First-principles data

Formula	Space group	Case	Functional	Remark	Result	lab value
trigonal Si2CGe	P3m1	neutral V_{Si} (site 3 of 6), 36-atom supercell	PBEsol	-	mean radial displacement of the defect's first coordination shell (positive outward) 0.071 angstrom; maximum host-atom displacement 1.912 angstrom	-
orthorhombic SnSi3 (010)	Fmm2	14.5-Å-thick slab passivated with hydrogen	HSE06@PBE	-	electron affinity χ 3.65 eV	-
Hf2SnSO5	-	sheet	PBE	doubtful	electron affinity χ 4.59 eV	-
Hg2TeS	P-4m2	-	LDA	-	energy of mixing ΔE_mix (reference states: HgTe and HgS, both in space group F-43m) 31.91 meV atom⁻¹	-
tetragonal tungsten(VI) oxide	P4/nmm	neutral V_{O} (next to 2 W), in the oxygen-rich limit, using a cell of 32 atoms	RPBE	doubtful: it includes the strain energy of another functional's geometry	E_f 3.03 eV	-
orthorhombic TaWMo	Fmm2	-	PBEsol	doubtful: it includes the strain energy of another functional's geometry	ΔHf -0.07 eV/atom	-
trigonal VMoN2 (10-10)	P-3m1	thickness t = 7.2 Å	LDA	doubtful: it includes the strain energy of another functional's geometry	γ_surf 2.59 J/m²	-
monoclinic GeSi2N4	Pm	neutral V_{Ge} (site 2 of 2), 28-atom supercell	PBE+D3	-	theoretical widest DOS gap near the Fermi level EF 2.923 eV; theoretical gap between the highest occupied and lowest unoccupied levels 0.000 eV	-
monoclinic hafnium titanate	C2/m	-	PBEsol	-	a-axis length 10.77 angstrom; b lattice parameter 3.885 angstrom; c 7.753 angstrom	-
SrSnO3	Imma	neutral Sn vacancy, 30-atom cell	PBEsol	-	total spin moment per cell 4 Bohr magnetons; maximum spin magnetic moment on a single atom 0.440 Bohr magnetons	-
2H-WSe2	P63/mmc	neutral W vacancy, 24-atom cell, W-rich	r2SCAN	doubtful: it includes the strain energy of another functional's geometry	E_f 4.95 eV	-
trigonal NbSn2S6	P-3m1	As_{S} (site 3 of 3), 1 out of 24	PBE+D3(BJ)	-	average DOS within approximately ±0.4 eV of the Fermi level 0.216 states/eV per atom	-
rhombohedral magnesium silicon nitride (11-20)	R-3m	thickness t = 8.5 Å	r²SCAN+rVV10	-	VBM depth below vacuum 4.86 eV	-
rock-salt tin(II) telluride (001)	-	thickness t = 15.7 Å	HSE06	doubtful: the k-points may have missed a band edge, or a crossing of bands	VBM depth below vacuum 4.26 eV	-
alpha-WB	I41/amd	Ta substituting for W, 5% Ta	LDA	-	a-axis length 3.103 angstrom; c 16.81 angstrom; avg. dopant–NN distance (7 neighbors) 2.346 angstrom; volumetric strain based on volume per atom 0.338 %	-
orthorhombic HZO (100)	Cmmm	thickness t = 10.2 Å	PBEsol	-	electron affinity χ 4.50 eV	-
hexagonal YZrCo6B4	P6/mmm	-	LAK	doubtful: it includes the strain energy of another functional's geometry	energy of mixing ΔE_mix (reference states: YCo3B2 and ZrCo3B2, both in space group P6/mmm) 3.555 meV atom⁻¹	-
zinc-blende AlP	F-43m	-	PET-OMAD-S (machine-learned potential)	-	mean atomic volume 20.5 Å³/atom	-
antifluorite magnesium germanide (111)	Fm-3m	thickness t = 3.7 Å	rSCAN	doubtful: it includes the strain energy of another functional's geometry	γ_surf 0.66 J/m²	-
polydymite (trinickel tetrasulfide)	-	Ga_{Ni} (6-fold site), dopant: Ga, 8.33%	PW91	-	average DOS within approximately ±0.4 eV of the Fermi level 0.614 states/eV per atom	-
ferroelectric lithium niobate	-	-	HSE06@PBE	-	theoretical direct band gap 5.512 eV	smallest direct gap 4.0 eV (single crystal, 298 K, direct transition)
tetragonal Pb4SnSe5	I4/mmm	-	PBEsol	without LO-TO splitting	highest Γ-point phonon frequency 144 cm-1	Pb0.8Sn0.2Se (alloy, Fm-3m): highest zone-centre phonon 49 cm⁻¹ (film, 300 K, infrared reflectance)
tetragonal AuCuIn4	I422	-	PBEsol	-	mean atomic volume 20.4 Å³/atom	-
cubic silver(I) oxide (111)	Pn-3m	thickness t = 10.9 Å	r2SCAN	-	average nearest-neighbor distance 2.059 angstrom; extent of the slab's atomic coordinates along the surface normal 9.557 angstrom; min. internuclear distance 2.028 angstrom	-
orthorhombic ZrSnGeSiO8	Imm2	-	LDA	-	hole effective mass (harmonic mean over directions) 1.564 m0	-
ThCu2Ge2	I4/mmm	(100) surface, 8.3 Å film	r2SCAN	-	average DOS within approximately ±0.2 eV of the Fermi level 0.455 states/eV per atom	-
orthorhombic Ta2Nb3N5	Amm2	-	PBE	-	a-axis length 2.889 angstrom; b lattice parameter 14.79 angstrom; c 5.121 angstrom; ρ_calc 10.79 g/cm³; average nearest-neighbor distance 2.227 angstrom; min. internuclear distance 2.219 angstrom	-
orthorhombic TaNb	Cmmm	-	PBEsol	-	mean atomic volume 17.6 Å³/atom	-
orthorhombic NbMo3Se8	Pmm2	-	PBE+D3(BJ)	-	a-axis length 3.318 angstrom; b lattice parameter 12.56 angstrom; c 5.749 angstrom	-
InGa3SbP3	R3m	-	LDA	-	ρ_calc 4.907 g/cm³; average nearest-neighbor distance 2.418 angstrom; a-axis length 8.033 angstrom; c 9.786 angstrom; avg. distance from In to its 4 NNs 2.555 angstrom; avg. distance from Ga to its 4 NNs 2.427 angstrom	-
trigonal CaH12O6Br2	P321	neutral Br_{i}, 42-atom supercell	r2SCAN	-	total spin moment per cell 1 Bohr magnetons; maximum spin magnetic moment on a single atom 0.374 Bohr magnetons	-
GaAlTe2	-	neutral Al_{Ga} in a sheet, -0.8% in-plane biaxial strain, 36-atom supercell	optB88-vdW	doubtful	electron affinity χ 3.53 eV	-